{"compound": "CsCl-type CoSi", "system": "(110)-oriented surface, CoSi termination above CoSi", "method": "r2SCAN", "outer atoms move out from slab middle (Si) [Å]": 0.07, "outer atoms move out from slab middle (Co) [Å]": -0.12}
{"compound": "rhombohedral CdAl₄Sb₄S", "space_group": "#160", "system": "C dopant on a Sb site (CSb), Wyckoff site 3a, x = 0, y = 0, z = 0.74", "method": "HSE06", "transition level above valence band (0/-1) [eV]": 0.05, "transition level below conduction band (0/-1) [eV]": 1.29}
{"compound": "monoclinic MnOF₂", "space_group": "#14", "system": "(100)-oriented surface, O termination above O, from the bulk band edges", "method": "r2SCAN", "electron affinity [eV]": 5.80}
{"compound": "tetragonal ZnIn₄Ga", "space_group": "#97", "system": "(110)-oriented surface, In termination above ZnGa", "method": "r2SCAN", "work function [eV]": 4.02}
{"compound": "K6Na3GaSb4", "space_group": "P63/mmc", "system": "K on Na's site", "method": "r2SCAN+rVV10 with HSE06 band edges", "transition level above valence band (+1/0) [eV]": 0.08, "transition level below conduction band (+1/0) [eV]": 1.30}
{"compound": "monoclinic HfO₂", "system": "Nb dopant on a Hf site paired with a Mg dopant on a Hf site (NbHf–MgHf)", "method": "PBE0", "binding energy (positive if they attract) (Mg_Hf(-2) + Nb_Hf(+1) → Mg_Hf–Nb_Hf(-1)) [eV]": 0.65, "binding energy (positive if they attract) (Mg_Hf(-2) + Nb_Hf(0) → Mg_Hf–Nb_Hf(-2)) [eV]": 0.12, "binding energy (positive if they attract) (Mg_Hf(-2) + Nb_Hf(-1) → Mg_Hf–Nb_Hf(-3)) [eV]": -0.39}
{"compound": "TiCrAlC", "space_group": "P63/mmc", "system": "random alloy", "method": "r2SCAN", "formation energy [eV/atom]": -0.43}
{"compound": "Ta2Pd3Se8", "space_group": "Pbam", "system": "Er on Pd's site, site 4g at 0.14 0.28 0, in the growth that favours it most", "method": "r2SCAN with HSE06 band edges", "formation energy with Fermi level at valence band top (charge +1) [eV]": 1.02, "formation energy with Fermi level at valence band top (charge 0) [eV]": 1.85}
{"compound": "cubic Hf3N4", "space_group": "I-43d", "system": "(110) surface, ending in half a plane of Hf over HfN", "method": "r2SCAN", "outer atoms move out from slab middle (Hf) [Å]": -0.25}
{"compound": "monoclinic LaCuMgFeO₆", "space_group": "#7", "method": "r2SCAN", "energy above hull [meV/atom]": 81, "cohesive energy [eV/atom]": 5.21, "density [g/cm³]": 5.87}
{"compound": "tetragonal In₂GeSe", "space_group": "#122", "system": "Mg dopant on an In site (MgIn), in the growth environment that most promotes this defect", "method": "r2SCAN+rVV10 with HSE06 band edges", "formation energy with Fermi level in mid gap [eV]": 1.71}
{"compound": "Sn₀.₇₆₂Nb₀.₂₃₈Se₂", "space_group": "#164", "system": "random alloy", "method": "r2SCAN+rVV10", "volume [Å³/atom]": 26.0}
{"compound": "rhombohedral ordered ZnSe₀.₅S₀.₅", "space_group": "#160", "method": "r2SCAN", "nearest neighbours (Zn–S) [Å]": 2.33, "nearest neighbours (Zn–Se) [Å]": 2.42}
{"compound": "monoclinic CaMn₂Bi₂", "space_group": "#11", "system": "(101̄)-oriented surface, Bi termination above Mn", "method": "r2SCAN", "outer atoms move out from slab middle (Bi) [Å]": 0.07}
{"compound": "hexagonal BaNbO₃", "space_group": "#194", "system": "(101̄1)-oriented surface, BaO₃ termination above BaO, from the bulk band edges", "method": "r2SCAN", "electron affinity [eV]": 2.34}
{"compound": "W₀.₂₅Nb₀.₇₅", "space_group": "#229", "system": "random alloy", "method": "r2SCAN", "mean nearest neighbour distances (W–W) [Å]": 2.77, "mean nearest neighbour distances (W–Nb) [Å]": 2.81, "mean nearest neighbour distances (Nb–Nb) [Å]": 2.84}
{"compound": "Zr23S32", "space_group": "P1", "system": "(100) surface, ending in S (out of Zr4S8) over Zr4S6 (out of Zr5S8) and ZrS", "method": "r2SCAN", "work function [eV]": 4.41}
{"compound": "hexagonal Tb₃WO₆(BO₃)", "space_group": "#173", "system": "O vacancy (VO), 6c position, (x, y, z) = (0.2, 0.73, 0.67)", "method": "r2SCAN with HSE06 band edges", "remark": "further charges may be stable", "zero phonon line (hole capture at charge +1) [eV]": 3.52, "relaxation energy (hole capture at charge +1) [eV]": 1.48, "mean phonon energy (hole capture at charge +1) [meV]": 55, "lower bound on the Huang Rhys factor (hole capture at charge +1)": 26.8, "classical barrier to nonradiative capture (hole capture at charge +1) [eV]": 0.70, "emission peak if radiative (hole capture at charge +1) [eV]": 2.03}
{"compound": "monoclinic Ba₈NiPdAu₂", "space_group": "#10", "system": "(001)-oriented surface, half a plane of Au termination above 2 Ba", "method": "r2SCAN", "outer atoms move out from slab middle (Au) [Å]": -0.11}
{"compound": "α-Ta₅Si₃", "space_group": "#140", "system": "(001)-oriented surface, Si termination above 2 Ta and, on the other side, 2 Ta termination above TaSi₂", "method": "r2SCAN", "mean surface energy [J/m²]": 3.01, "mean tensile surface stress averaged over directions [N/m]": 1.3}
{"compound": "cubic SrSiO₃", "space_group": "#221", "method": "r2SCAN", "volume [Å³/atom]": 9.8, "lab value": "SrSiO3 (C2/c): volume 14.87 Å³/atom (293 K, diffraction)"}
{"compound": "tetragonal ordered Zr₀.₅Ti₀.₅N", "space_group": "#123", "system": "dilute B dopant on a N site (BN)", "method": "r2SCAN", "remark": "with a chemical potential of -2.92 eV for the replaced atom", "heat of solution from its element [eV]": -0.76}
{"compound": "Ca2BiO4", "space_group": "Fd-3m", "system": "(111) surface, ending in half a plane of Ca over Bi", "method": "r2SCAN", "surface energy [J/m2]": 0.85}
{"compound": "2H-MoS₂", "space_group": "#194", "system": "Mo vacancy paired with a Ti dopant on a Mo site (VMo–TiMo)", "method": "HSE06", "remark": "shallow levels aren't counted", "highest stable charge [e]": 0}